{"compound": "NaHgSbO4", "space_group": "I-4", "method": "MACE-MPA-0 (machine-learned potential)", "remark": "doubtful: it relaxed to a cell whose proportions differ from the given one's by over 8%", "shear modulus (Hill average) [GPa]": 6.63, "Young's modulus (Hill average) [GPa]": 18.55, "elastic constant C11 [GPa]": 47.38, "elastic constant C12 [GPa]": 30.33, "elastic constant C13 [GPa]": 26.70, "elastic constant C33 [GPa]": 29.50}
{"compound": "CsNaPdH2", "space_group": "R3m", "method": "r2SCAN", "calculated smallest direct gap [eV]": 2.115}
{"compound": "NaZr2PTe2", "space_group": "R-3m", "method": "BLYP", "remark": "doubtful: it includes the strain energy of another functional's geometry", "formation energy [eV/atom]": -1.1}
{"compound": "double perovskite Sr2AlNbO6", "system": "biaxial ε∥ = +1%, (111) plane", "method": "HLE16", "calculated band gap [eV]": 3.0}
{"compound": "Zr4Ta4SiGe3", "space_group": "Amm2", "method": "r2SCAN", "density [g/cm³]": 9.976, "mean distance to the nearest neighbour [Å]": 2.766, "lattice constant a [Å]": 5.465, "lattice constant b [Å]": 5.465, "lattice constant c [Å]": 14.88, "mean distance from Ge to its 9 nearest neighbours [Å]": 2.797}
{"compound": "BiInS3", "space_group": "P2_1/m", "system": "biaxial ε∥ = -1.6%, (010) plane", "method": "r2SCAN", "lattice constant a [Å]": 6.501, "lattice constant b [Å]": 3.931, "density [g/cm³]": 5.529, "mean distance to the nearest neighbour [Å]": 2.630, "shortest distance from In to its first shell of neighbours [Å]": 2.596, "longest distance from In to its first shell of neighbours [Å]": 2.713}
{"compound": "FrRb2Ag3Bi2", "space_group": "R-3m", "method": "r2SCAN", "volume [Å³/atom]": 37}
{"compound": "ZnAgAsO4", "space_group": "Cmcm", "method": "PBEsol", "remark": "doubtful", "static dielectric constant": 24}
{"compound": "Zn5SSe4", "space_group": "R3m", "system": "+1.2% biaxial strain in the (11-20) plane", "method": "r2SCAN", "volume [Å³/atom]": 22}
{"compound": "cubic perovskite CaFeO3", "method": "LDA (VWN)", "density of states within about 0.2 eV of the Fermi level [states/eV per atom]": 0.235, "spin polarisation near the Fermi level [%]": -34.89, "largest spin moment on one atom [μB]": 2.585, "expt.": "CaFeO3 (Pnma): ordered moment = 3.5 μB (for Fe, the larger of two Fe moments, in a spiral model, at 15 K, by neutron diffraction, on a powder)"}
{"compound": "Nb2Pd", "space_group": "P4/nmm", "system": "external pressure of 2 GPa", "method": "r2SCAN", "volume [Å³/atom]": 17}
{"compound": "Ta4Al2CN", "space_group": "P-3m1", "method": "PET-OMat-S (machine-learned potential)", "formation energy [eV/atom]": -0.6}